Compound	Symmetry	System	experiment	Functional	Volume [Å³ per atom]
cubic rubidium hexabromostannate(IV)	-	-	-	PBEsol+D3	31.6
ordered Ga₀.₆₂₅Al₀.₃₇₅Sb₀.₅As₀.₅	Amm2, no. 38	-	-	r²SCAN	25.9
intermetallic Au₂Ag₃	C2/m, no. 12	-	-	LDA	16.2
titanium lithium boride TiLiB	Cmcm, no. 63	-	-	r²SCAN	13.4
lithium strontium phosphide Li₄SrP₂	R-3m, no. 166	-	-	PET-OMat-S (machine-learned potential)	17.8
LiCuHgSiS4	I-4	-	-	HISS	19.7
yttrium scandium nitride YScN₂	Pmmn, no. 59	under biaxial strain of +0.75% in the (001) plane	-	N12	12.7
Tl₂Se₃ (dithallium triselenide)	C2/c, no. 15	-	-	r²SCAN	29.0
CdS (cadmium(II) sulfide)	P6₃mc, no. 186	under 10 GPa	CdS (F-43m) at ambient pressure: volume 24.81 Å³/atom (diffraction)	WC	21.9
potassium silver chloride K₄AgCl₅	R-3m, no. 166	-	-	r2SCAN+D3(BJ)-ATM	28.1
PdTl2F6	Fm-3m	-0.75% uniaxial strain along [110]	-	LDA	15.4
WTa2S2Se4	Cm	-	-	r2SCAN+D3(BJ)	20.7